{"compound": "HfScAsTe2", "space_group": "R3m, #160", "method": "r²SCAN+rVV10", "cell volume per atom [Å³ per atom]": 26.1}
{"compound": "r-BN", "space_group": "R3m", "lab value": "BN (F-43m): volume 5.91 Å³/atom (diffraction)", "method": "DFT-r2SCAN", "cell volume per atom [Å³ per atom]": 9.3}
{"compound": "CaTi3Sb4", "space_group": "Fmmm", "method": "DFT-PBEsol", "cell volume per atom [Å³ per atom]": 21.7}
{"compound": "Na3SbTe3", "space_group": "P213, #198", "method": "r²SCAN+rVV10", "cell volume per atom [Å³ per atom]": 30.9}
{"compound": "Pd2Te2I", "space_group": "P-3m1", "method": "r²SCAN+rVV10", "cell volume per atom [Å³ per atom]": 26.4}
{"compound": "SnPbPt5", "space_group": "P4/mmm, #123", "method": "DFT-r2SCAN", "cell volume per atom [Å³ per atom]": 18.0}
{"compound": "CuSr2LiH6", "space_group": "Pm-3m, #221", "method": "DFT-r2SCAN", "cell volume per atom [Å³ per atom]": 10.8}
{"compound": "NiSr2N2", "space_group": "I4/mmm, #139", "method": "DFT-r2SCAN", "cell volume per atom [Å³ per atom]": 18.1}
{"compound": "Sm3(BO3)S3", "space_group": "P-1", "method": "r²SCAN+rVV10", "cell volume per atom [Å³ per atom]": 17.3}
{"compound": "ZrAl2", "space_group": "Fd-3m", "method": "DFT-r2SCAN", "cell volume per atom [Å³ per atom]": 17.6}
{"compound": "SnRuPa", "space_group": "Pnma, #62", "method": "DFT-PBEsol", "cell volume per atom [Å³ per atom]": 20.7}
{"compound": "Y2WO6", "space_group": "P212121", "lab value": "volume 12.98 Å³/atom (diffraction)", "method": "DFT-r2SCAN", "cell volume per atom [Å³ per atom]": 13.0}
{"compound": "AlCuP4", "space_group": "P43, #78", "method": "DFT-r2SCAN", "cell volume per atom [Å³ per atom]": 18.9}
{"compound": "Pb2PoTe", "space_group": "P4/mmm, #123", "method": "r²SCAN+rVV10", "cell volume per atom [Å³ per atom]": 35.2}
{"compound": "LaAuSb", "space_group": "P63/mmc", "lab value": "volume 26.13 Å³/atom (295 K, diffraction)", "method": "DFT-r2SCAN", "cell volume per atom [Å³ per atom]": 27.1}
{"compound": "AlOsNaH6", "space_group": "F-43m, #216", "method": "r²SCAN+rVV10", "cell volume per atom [Å³ per atom]": 9.0}